DFT results

DFT (r2SCAN) run on CaPtIn intermetallic in #62, axes b < a < c finished: cell parameter a = 7.287 Å, b-axis lattice constant = 4.400 Å, lattice parameter c = 8.379 Å [measured: a = 7.28, b = 4.372, c = 8.356 Å (diffraction, on the paper's own axes)]
DFT (PBEsol) run on polar orthorhombic ZrO₂ with Ce substituting for 12.5% of the cations, (111) film at +2% biaxial strain, one quasi-random Zr28Ce4O64 cell (remark: not checked against measurements) finished: a-axis lattice constant = 5.332 Å, unit-cell parameter b = 5.145 Å, lattice constant c = 5.162 Å
DFT (r2SCAN) run on Zn/Zr co-substituted AlN in the layered hexagonal phase, kept flat, with cation-site fractions of 8.33% and 8.33%, respectively, stress-free, one quasi-random Al40Zn4Zr4N48 cell (remark: not checked against measurements) finished: a-axis lattice constant = 3.340 Å, lattice constant c = 4.276 Å
DFT (r2SCAN) run on alpha-calcium digermanide finished: cell parameter a = 4.000 Å, lattice parameter c = 10.152 Å
DFT (r2SCAN) run on Pca2₁ ZrO₂ with an uncompensated oxygen-vacancy concentration of 3.12% of the O sublattice, (001) film at 0% biaxial strain, Zr32O62 cell (remark: not checked against measurements) finished: a-axis lattice constant = 5.282 Å, unit-cell parameter b = 5.074 Å, lattice constant c = 5.079 Å
r²SCAN+rVV10 run on polar Pca2₁ phase of Hf₀.₅Zr₀.₅O₂ with 9.38 cat.% Sr and compensating vacancies on 4.69% of O sites, stress-free, one quasi-random Zr15Hf14Sr3O61 cell (remark: not checked against measurements) finished: a-axis lattice constant = 5.269 Å, unit-cell parameter b = 5.092 Å, lattice constant c = 5.147 Å
r²SCAN+rVV10 run on Al₀.₇₅Sc₀.₂₅N:Ga (8.33 cat%), layered hexagonal structure with the layers fixed flat, clamped to the wurtzite phase's (0001) plane at +1% biaxial strain, one quasi-random Al32Sc12Ga4N48 cell (remark: not checked against measurements) finished: a-axis lattice constant = 3.256 Å, lattice constant c = 4.461 Å
DFT (PBEsol) run on zinc-blende-type GaN alloyed with Nd at a cation fraction of 16.7%, stress-free, one quasi-random Ga40Nd8N48 cell (remark: not checked against measurements) finished: a-axis lattice constant = 4.647 Å
r²SCAN+rVV10 run on rutile TiO2 with 2 Ga for Ti and 1 O vacancy in 8 formula units, lowest arrangement found, (101) film clamped to the lattice of SnO2, space group P1, the ideal rutile cell's axes (remark: not checked against measurements; for one orientation of the dopants) finished: a-axis lattice constant = 4.711 Å, b lattice parameter = 4.748 Å, lattice parameter c = 2.955 Å, Vf.u. = 32.96 Å^3, largest deviation of α, β or γ from 90° = 3.6 °
DFT (r2SCAN) run on AlN:Lu (4.17 cat%), layered hexagonal structure with the layers fixed flat, stress-free, one quasi-random Al46Lu2N48 cell (remark: not checked against measurements) finished: a-axis lattice constant = 3.318 Å, lattice constant c = 4.180 Å
DFT (r2SCAN) run on hafnium triiodide in #193 (remark: without dispersion, so weakly bound layers or chains may lie too far apart) finished: cell parameter a = 7.600 Å, lattice parameter c = 6.474 Å [measured: a = 7.225, c = 6.59 Å (powder)]
DFT (r2SCAN) run on L12 lanthanum tristannide in #221 (remark: the lattice has imaginary phonons at 295 K in one or more functionals) finished: cell parameter a = 4.8009 Å [measured: a = 4.77 Å (L1_2)]
DFT (PBEsol) run on rutile-structured TiO₂, (110) film at +0.5% biaxial strain, space group Ima2, the ideal rutile cell's axes a ≤ b (remark: not checked against measurements) finished: a-axis lattice constant = 4.597 Å, b lattice parameter = 4.597 Å, lattice parameter c = 2.954 Å, Vf.u. = 31.22 Å^3, largest deviation of α, β or γ from 90° = 0.5 °
r²SCAN+rVV10 run on perovskite CaTiO3 with 2 La for Ca and 2 Ga for Ti in 8 formula units, one quasi-random cell, stress-free, space group Pm, pseudocubic axes a ≤ b ≤ c (remark: not checked against measurements) finished: a-axis lattice constant = 3.829 Å, b lattice parameter = 3.837 Å, lattice parameter c = 3.841 Å, Vf.u. = 56.41 Å^3
DFT (LDA) run on ZrO₂ in the polar orthorhombic Pca2_1 phase, (011) film at +2% biaxial strain (remark: not checked against measurements) finished: a-axis lattice constant = 5.318 Å, unit-cell parameter b = 5.018 Å, lattice constant c = 5.046 Å
DFT (r2SCAN) run on LaRu₄B₄ (lanthanum ruthenium boride) in #86 finished: cell parameter a = 7.562 Å, lattice parameter c = 3.990 Å [measured: a = 7.541, c = 4.012 Å (diffraction)]
DFT (r2SCAN) run on Ba₂Pd intermetallic in #62, axes b < a < c finished: cell parameter a = 8.328 Å, b-axis lattice constant = 5.157 Å, lattice parameter c = 10.612 Å
DFT (LDA) run on zinc blende GaN co-doped with 25% Sr and 25% Sn on the cation sites, stress-free, one quasi-random Ga24Sr12Sn12N48 cell (remark: not checked against measurements) finished: a-axis lattice constant = 4.815 Å
DFT (r2SCAN) run on BaPt intermetallic in #194 finished: cell parameter a = 5.081 Å, lattice parameter c = 5.455 Å [measured: a = 5.057, c = 5.42 Å (293 K, diffraction)]
DFT (LDA) run on Pca2₁ Hf₀.₂₅Zr₀.₇₅O₂ with an uncompensated oxygen-vacancy concentration of 6.25% of the O sublattice, stress-free, one quasi-random Zr24Hf8O60 cell (remark: not checked against measurements) finished: a-axis lattice constant = 5.200 Å, unit-cell parameter b = 5.009 Å, lattice constant c = 4.988 Å
DFT (LDA) run on rutile TiO2 with 4 Al for Ti and 2 O vacancies in 8 formula units, lowest arrangement found, stress-free, space group P1, the ideal rutile cell's axes a ≤ b (remark: not checked against measurements; the rutile cell is probably only metastable) finished: a-axis lattice constant = 4.453 Å, b lattice parameter = 4.481 Å, lattice parameter c = 2.918 Å, Vf.u. = 29.11 Å^3, largest deviation of α, β or γ from 90° = 0.5 °
r²SCAN+rVV10 run on zinc blende AlN co-doped with 33.3% Mg and 16.7% V on the cation sites, stress-free, one quasi-random Al24Mg16V8N48 cell (remark: not checked against measurements) finished: a-axis lattice constant = 4.486 Å
r²SCAN+rVV10 run on anatase TiO₂ co-doped with 1 In substituting for Ti and 1 interstitial H per 8 formula units, lowest arrangement found, stress-free, space group Cm, the ideal anatase cell's axes a ≤ b (remark: not checked against measurements) finished: a-axis lattice constant = 3.778 Å, b lattice parameter = 3.836 Å, lattice parameter c = 9.764 Å, Vf.u. = 35.38 Å^3, largest deviation of α, β or γ from 90° = 0.1 °
DFT (r2SCAN) run on Mg/Zr co-substituted GaN in the layered hexagonal phase, kept flat, with cation-site fractions of 12.5% and 12.5%, respectively, stress-free, one quasi-random Ga36Mg6Zr6N48 cell (remark: not checked against measurements) finished: a-axis lattice constant = 3.397 Å, lattice constant c = 4.669 Å
hybrid DFT (HSE06) run on Ta,N-codoped polar orthorhombic HfO₂ (Pca2₁) with Ta on 12.5% of cation sites and N on 6.25% of anion sites, stress-free, one quasi-random Hf28Ta4O60N4 cell (remark: not checked against measurements) finished: a-axis lattice constant = 5.233 Å, unit-cell parameter b = 5.014 Å, lattice constant c = 5.053 Å
DFT (r2SCAN) run on polar orthorhombic (Pca21) ZrO2 with La on 12.5% of the cation sites and compensating vacancies on 3.12% of the O sites, (001) film at 0% biaxial strain, one quasi-random Zr28La4O62 cell (remark: not checked against measurements; the polar phase is strongly distorted) finished: a-axis lattice constant = 5.296 Å, unit-cell parameter b = 5.150 Å, lattice constant c = 5.208 Å
DFT (LDA) run on layered hexagonal (held flat) GaN with B on 8.33% of the cation sites, stress-free, one quasi-random Ga44B4N48 cell (remark: not checked against measurements) finished: a-axis lattice constant = 3.189 Å, lattice constant c = 4.883 Å
DFT (LDA) run on polar Pca2₁ phase of Hf₀.₅Zr₀.₅O₂ with 6.25 cat.% Mg and compensating vacancies on 3.12% of O sites, (001) film at -2% biaxial strain, one quasi-random Hf15Zr15Mg2O62 cell (remark: not checked against measurements) finished: a-axis lattice constant = 5.063 Å, unit-cell parameter b = 4.902 Å, lattice constant c = 5.097 Å
DFT (LDA) run on polar Pca2₁ phase of HfO₂ with 6.25 cat.% Gd and compensating vacancies on 1.56% of O sites, stress-free, one quasi-random Hf30Gd2O63 cell (remark: not checked against measurements) finished: a-axis lattice constant = 5.199 Å, unit-cell parameter b = 4.996 Å, lattice constant c = 5.029 Å
DFT (LDA) run on polar orthorhombic (Pca21) HfO₂ with Si on 6.25% of the cation sites and Ce on 6.25% of the cation sites, stress-free, one quasi-random Hf28Si2Ce2O64 cell (remark: not checked against measurements) finished: a-axis lattice constant = 5.219 Å, unit-cell parameter b = 4.998 Å, lattice constant c = 5.006 Å
hybrid DFT (HSE06) run on Li-Ta co-doped wurtzite AlN with 8.33% Li and 8.33% Ta on the cation sites, stress-free, one quasi-random Al40Li4Ta4N48 cell (remark: not checked against measurements) finished: a-axis lattice constant = 3.166 Å, lattice constant c = 4.944 Å
r²SCAN+rVV10 run on AlN:Gd (8.33 cat%), layered hexagonal structure with the layers fixed flat, clamped to the wurtzite phase's (0001) plane at +2% biaxial strain, one quasi-random Al44Gd4N48 cell (remark: not checked against measurements) finished: a-axis lattice constant = 3.232 Å, lattice constant c = 4.441 Å